Computed values

Within DFT-HSE06, a two-dimensional (2D) nanosheet of ZrSSe (remark: doubtful) is found to have an E_vac − E_CBM of 4.89 eV.
Within DFT-PBEsol, cubic In4CdMgO8 in F-43m ([110] axis strained by -3%, remaining dimensions unchanged) is found to have a calculated smallest direct gap of 1.529 eV.
tetragonal NbTa2C3 in I4/mmm was studied in DFT-r2SCAN, where its calculated band gap equals 0.00 eV.
PtAu4 in Immm was studied in DFT-PBEsol, where its calculated band gap equals 0.00 eV.
Within rigid-ion Morse (force field), tetragonal TiSnBa2O6 in P4/mmm (under biaxial strain of +3% in the (001) plane) is found to have an E(ε) − E(0) of 17.90 meV/atom and a direction-averaged in-plane stress σip (positive for tension) of 6.764 GPa.
Within vdW-DF2, monoclinic AgAu3Pd2 in C2/m (under biaxial strain of -0.5% in the (001) plane) is found to have a calculated band gap of 0.00 eV.
Within DFT-r2SCAN, tetragonal CuLaOTe in P4/nmm is found to have an orientationally averaged effective hole mass (harmonic average) of 0.480 m_0.
Within DFT-HSE06, orthorhombic TiBi2ZnO6 in Amm2 is found to have a calculated smallest direct gap of 4.267 eV.
orthorhombic AgW in Cmmm was studied in DFT-r2SCAN, where its a-axis length equals 2.980 angstrom, its unit-cell edge length b equals 4.469 angstrom, its cell parameter along the c axis equals 4.972 angstrom, its density ρ equals 14.63 g/cm^3 and its average nearest-neighbor distance equals 2.686 angstrom.
Within DFT-r2SCAN, monoclinic NiPtCoFe in Pm (uniaxially strained by -2.25% along [100]) is found to have a magnetization M of 1.46 Bohr magnetons per atom. When unstrained NiPtCoFe (alloy, Fm-3m) is measured, the saturation moment per atom is 1.452 μB (50 K, isothermal magnetization).
Within PET-OMAD-S (machine-learned potential), MgZnO2 in P4/mmm (+2% uniaxial strain along [100]) is found to have a minimum optical phonon frequency ω_min at the Γ point (imaginary modes negative) of 178.5 cm-1.
cubic Cd3SrF8 in Pm-3m (under 6 GPa) was studied in HSE06@PBE, where its calculated band gap equals 5.77 eV.
orthorhombic Zn2CuNi in Pmmm was studied in AM05, where its calculated band gap equals 0.00 eV.
rhombohedral Sn4S7Se in R3m (under biaxial strain of -1.6% in the (10-10) plane) was studied in DFT (LDA), where its cell parameter along the c axis equals 17.44 angstrom, its density ρ equals 4.817 g/cm^3, its average nearest-neighbor distance equals 2.554 angstrom, its smallest first-neighbour distance of sulfur equals 2.538 angstrom, its d_max from S to its first coordination shell equals 2.575 angstrom and its perpendicular strain ε⊥ along the (10-10) normal equals 0.989 %.
monoclinic Pb3Ge8C in Pm was studied in DFT (LDA), where its E_f equals 0.36 eV/atom.
hexagonal MoTiSe4 in P-6m2 (uniaxially strained by +1% along [0001]) was studied in PBE+rVV10L (remark: doubtful), where its electronic density of states near the Fermi level (within about 0.2 eV) equals 0.233 states/eV per atom.
SnGeSi4 in Cm (+1.6% uniaxial strain along [100]) was studied in DFT-r2SCAN (remark: doubtful: the gap is so narrow that the bands may be crossed or inverted), where its calculated smallest direct gap equals 0.183 eV.
tetragonal NiCoCuF6 in P42nm was studied in DFT-r2SCAN, where its largest on-site spin moment equals 2.770 μ_B.
ScNb in R-3m was studied in DFT-PBE, where its density ρ equals 5.604 g/cm^3, its average nearest-neighbor distance equals 3.058 angstrom, its a-axis length equals 3.058 angstrom, its cell parameter along the c axis equals 15.13 angstrom and its average distance from the Sc site to its 12 nearest neighbors equals 3.068 angstrom.
tetragonal Cu2Mg in I4/mmm (uniaxially strained by -3% along [100]) was studied in WC (remark: doubtful), where its E(ε) − E(0) equals 0.591 meV/atom.
Within DFT-r2SCAN, B6O in R-3m is found to have a me* of 0.33 m_0.
Within TPSS, a sheet of CPH6F (remark: doubtful) is found to have a VBM depth below vacuum of 6.69 eV.
Within DFT-PBE, GeWO5 in I4mm (remark: doubtful) is found to have an orientationally averaged effective hole mass (harmonic average) of 1.442 m_0.
orthorhombic Al4PAs3 in Amm2 was studied in DFT-PBEsol, where its bulk modulus equals 76 GPa.
A two-dimensional (2D) nanosheet of WSe2 (biaxial strain ε∥ = +1%) was studied in DFT-PBEsol, where its VBM depth below vacuum equals 5.16 eV.
Within DFT-PBEsol, tetragonal Co7Mn in P4/mmm (under biaxial strain of +2% in the (001) plane) is found to have a V/N of 10.9 Å³/atom.
Within DFT-PBEsol, monoclinic B12GeC2 in Cm (uniaxially strained by +2.4% along [001]) (remark: doubtful) is found to have a me* of 0.42 m_0.
tetragonal NiPdFeMn in P4mm was studied in DFT-PBEsol, where its magnetization M equals 1.85 Bohr magnetons per atom.
Within DFT-PBEsol, monoclinic GeSi3O8 in C2 (uniaxially strained by -0.8% along [100]) is found to have a me* of 0.60 m_0.
Within DFT-PBEsol, orthorhombic ScNa3As2 in Cmmm is found to have an E_f of -0.42 eV/atom.
Within DFT-PBE, orthorhombic Ni3Ir in Pmm2 is found to have a magnetization M of 0.48 Bohr magnetons per atom.
Within DFT (LDA), NaInO2 in R-3m is found to have a V/N of 15.0 Å³/atom.